CSe (space group Pnma), at 1.5 GPa / vdW-DF2 / calculated smallest direct gap 2.172 eV
wurtzite InP (space group P63mc) / HSE06 / calculated smallest direct gap 1.451 eV [experimental value: InP (P63mc): band gap = 1.42 eV (nanostructure, 300 K, photoluminescence)]
RbCN (space group Pmmn), on the lattice of KCN / rSCAN / calculated smallest direct gap 5.768 eV
antifluorite Li₂O, +4.5% uniaxial strain along [001], other dimensions held / DSH / calculated smallest direct gap 8.903 eV
InGaZnO₄ (space group R3m), -2% biaxial strain in the (0001) plane / r2SCAN0 / calculated smallest direct gap 4.042 eV [experimental value: unstrained InGaZnO4 (R-3m): band gap = 3.27 eV (powder, optical gap)]
Ca4N2ClI (space group R-3m), -1.2% biaxial strain in the (11-20) plane / HSE06 / calculated smallest direct gap 3.518 eV / energy relative to the unstrained cell 2.398 meV/atom / mean in-plane stress, positive in tension -1.563 GPa
BaPb3O4 (space group I4mm), +1.5% uniaxial strain along [100] / MN15 / calculated smallest direct gap 4.433 eV
RbKSe (space group P4₂/mmc) / WC / calculated smallest direct gap 1.923 eV